DFT results

InGa4AlSb6 (P3m1) was studied in HISS+SOC, where its computed E_g (direct) equals 0.551 eV.
Mg3ZnO4 (C2/m, #12) (under 3 GPa pressure) was studied in HSEsol, where its computed E_g (direct) equals 5.686 eV.
Mg7HgO8 (Pmmm) was studied in PBEsol+D3(BJ), where its computed E_g (direct) equals 2.319 eV.
CdZn4STe4 (I-4, #82) was studied in r2SCAN, where its computed E_g (direct) equals 1.650 eV.
AlB2N3 (P63mc, #186) was studied in HSE06, where its computed E_g (direct) equals 6.643 eV.
SnPtO4 (Cmmm, #65) was studied in B1WC (remark: doubtful), where its computed E_g (direct) equals 1.139 eV.
Experiment gives MgZn2O3 (alloy, P63mc) a band gap of 3.99 eV (film, optical transmission). MgZn2O3 (P31m, #157) was studied in LDA, where its computed E_g (direct) equals 1.484 eV.
Experiment gives CuGaS2 (chalcopyrite, I-42d) a band gap of 2.53 eV (298 K, direct). CuGaS2 (Cc, #9) was studied in TPSSh, where its computed E_g (direct) equals 1.745 eV.
Within TASK, Cd2Pb2SSe3 (P3m1, #156) is found to have a computed E_g (direct) of 2.521 eV.
Cs2Ca2AsP (P4mm) was studied in vdW-DF, where its computed E_g (direct) equals 1.709 eV.
Within r2SCAN+SOC, Rb4MgP2 (R-3m, #166) is found to have a computed E_g (direct) of 0.888 eV.
Ga7P5As2 (R3m, #160) was studied in HSE06, where its computed E_g (direct) equals 1.974 eV.
Experiment gives MgO2 (Pa-3) an optical gap of 4.41 eV (nanostructure, UV-Vis absorption). Within optB88-vdW, pyrite-type MgO2 is found to have a computed E_g (direct) of 3.868 eV.
MgIn2GeN4 (I-42m) (on the lattice of MgIn2SnN4) was studied in TM, where its computed E_g (direct) equals 0.468 eV.
Within evGW@r2SCAN, MgGaAlSeSTe2 (P1, #1) (+1.5% biaxial strain in (010), no Poisson relaxation) is found to have a computed E_g (direct) of 3.524 eV.
Cd2Be3S2Te3 (R3m, #160) was studied in r2SCAN+rVV10, where its computed E_g (direct) equals 0.530 eV.
Within r2SCANh, ZnTl2Se4 (I-4, #82) is found to have a computed E_g (direct) of 1.052 eV.
Rb2TeO3 (P321, #150) (biaxially strained by -1.5% in the (0001) plane) was studied in HISS, where its computed E_g (direct) equals 5.495 eV, its E_strained − E_unstrained equals 1.908 meV/atom and its average in-plane normal stress (+ tensile, − compressive) equals -0.911 GPa.
RbAcS2 (P63/mmc, #194) was studied in LDA, where its computed E_g (direct) equals 2.767 eV.
SnPS3 (R-3, #148) was studied in DD-r2SCANH, where its computed E_g (direct) equals 2.668 eV.
Experiment gives unstrained KTaO3 (Pm-3m) a smallest direct gap of 4.35 eV (single crystal, spectroscopic ellipsometry). cubic perovskite KTaO3 (uniaxial strain ε = -2% along [111]) was studied in PBEsol, where its computed E_g (direct) equals 2.632 eV.
Within HSE12, Ba2LaTaO6 (C2/m, #12) is found to have a computed E_g (direct) of 5.653 eV.
Within B3LYP, ZnB2O4 (Cccm, #66) is found to have a computed E_g (direct) of 5.422 eV.
Zn3Sn2SiP6 (C2, #5) (fixed Zn3SiGe2P6 cell) was studied in vdW-DF-C09, where its computed E_g (direct) equals 1.003 eV.